DFT results

| Formula | Symmetry | Case | measured | Method | Remark | Result |
|---|---|---|---|---|---|---|
| trigonal CdZn3S2Se2 | P3m1 | - | - | hybrid DFT (HSE06) | - | calculated minimum direct band gap 2.275 eV |
| WMoS3Te | Imm2 | -2.25% biaxial strain in the (010) plane | - | PBE+D3(BJ) | - | atomic volume 19 A^3/atom |
| monoclinic In3Al2BAs6 | Cm | - | - | AM05 | - | formation energy -0.1 eV per atom |
| rhombohedral ordered In0.2Al0.8P | R3m | [0001] axis strained uniaxially by -2% | - | DFT (PBE) | - | unit-cell edge length a 3.971 angstrom; lattice parameter c 47.54 angstrom; ρ 2.898 g/cm³; mean nearest-neighbour distance 2.375 angstrom; shortest center-to-vertex distance in the Al coordination polyhedron 2.342 angstrom; first-shell Al bond distance (max.) 2.406 angstrom |
| tetragonal LaYAl2O6 | I-42m | [001] axis strained uniaxially by -3% | - | DFT (PBEsol) | - | average transverse strain 0.987 % |
| GeSi5 | P3m1 | +0.75% biaxial strain in the (0001) plane | - | optB88-vdW | without LO-TO splitting | highest-frequency Γ mode without LO–TO splitting 489 cm-1 |
| wurtzite AlN | P63mc | - | AlN (F-43m): highest zone-centre phonon 646 cm⁻¹ (film, infrared spectroscopic ellipsometry) | DFT (LDA) | without LO-TO splitting | highest-frequency Γ mode without LO–TO splitting 733 cm-1 |
| rhombohedral InAlO3 | R32 | - | - | PBE+D3 | - | formation energy -2.2 eV per atom |
| Al3As2Sb | Imm2 | +2.4% uniaxial strain along [100], other dimensions held | - | DFT (LDA) | without LO-TO splitting | highest-frequency Γ mode without LO–TO splitting 351 cm-1 |
| orthorhombic GaAl6NAs6 | Imm2 | - | - | GFN1-xTB (tight binding) | - | atomic volume 20 A^3/atom |
| 2H-copper gallium oxide | P6_3/mmc | (0001) biaxial strain, ε = +0.8% | unstrained CuGaO2 (rhombohedral delafossite, R-3m): highest zone-centre phonon 729 cm⁻¹ (Raman spectroscopy) | MACE-MPA-0+D3(BJ) (machine-learned potential) | without LO-TO splitting | highest-frequency Γ mode without LO–TO splitting 683 cm-1 |
| LaGa5Al2O12 | R3 | - | - | vdW-DF | doubtful | hole effective mass (harmonic mean over directions) 1.820 m₀ |
| rhombohedral ordered ZnSe0.4Te0.6 | R3m | - | - | PET-OMAD-S (machine-learned potential) | - | bulk modulus 53 GPa |
| α-ferric oxide | R-3c | (0001) biaxial strain, ε = +1.5% | unstrained Fe2O3 (α, corundum, R-3c): ordered moment 5 μB (for Fe, approximate, neutron diffraction) | rSCAN | doubtful: the run may have ended in a false, metastable or unconverged electronic or spin state | maximum atom-resolved spin moment 4.003 Bohr magnetons |
| tetragonal In2TiMoO6 | P4/mmm | - | - | AM05 | doubtful | DOS within ~0.2 eV of EF 0.461 states/eV per atom |
| orthorhombic W2Mo | Fmmm | - | - | DFT (PBE) | - | atomic volume 16 A^3/atom |
| tetragonal MgSnSeTe | P4/mmm | [110] axis strained uniaxially by -0.75% | - | DFT (PBE) | - | total energy per atom referenced to zero strain 0.574 meV per atom; longitudinal stress in uniaxial tension (+) or compression (−) -0.806 GPa |
| monoclinic Ag2InGaTe4 | C2 | - | - | DFT (LDA) | - | unit-cell edge length a 8.882 angstrom; length of lattice vector b 12.35 angstrom; lattice parameter c 6.281 angstrom; ρ 6.205 g/cm³; mean nearest-neighbour distance 2.663 angstrom |
| SnPbSi6 | R3m | -0.5% biaxial strain in the (0001) plane | - | PET-MAD-S 1.6 (machine-learned potential) | - | total energy per atom referenced to zero strain 0.615 meV per atom; half-trace of the in-plane stress tensor (compression negative) -0.799 GPa |
| In2SbAs | P-4m2 | - | InAs0.50Sb0.50 (alloy, zinc blende, F-43m): band gap 0.11 eV (film, 5 K, magneto-infrared transmission) | TPSS | - | calculated bandgap 0.0 eV |
| rhombohedral RuNi3GeSi3 | R3 | - | - | DFT (PBEsol) | - | atomic volume 12 A^3/atom |
| rhombohedral TiRuO3 | R-3 | - | - | PBE+U | - | atomic volume 11 A^3/atom |
| orthorhombic CoFe | Cmm2 | +4.5% biaxial strain in (010), no Poisson relaxation | unstrained CoFe (Pm-3m): ordered moment 2.9 μB (for Fe, ordered alloy, neutron diffraction and magnetometer) | DFT (PBEsol) | - | DOS at EF 1.080 states/eV per atom; spin polarisation near the Fermi level -66.47 %; maximum atom-resolved spin moment 2.619 Bohr magnetons; half-trace of the in-plane stress tensor (compression negative) 18.21 GPa |
| half-Heusler MnPdSb | - | - | - | DFT (r2SCAN) | - | DOS within ~0.2 eV of EF 0.299 states/eV per atom; avg. Fermi velocity vF 8.619 10⁵ m/s; spin polarisation near the Fermi level 35.66 %; G_VRH 29.74 GPa; modulus of elasticity (Hill average) 81.37 GPa; elastic stiffness c11 128.1 GPa |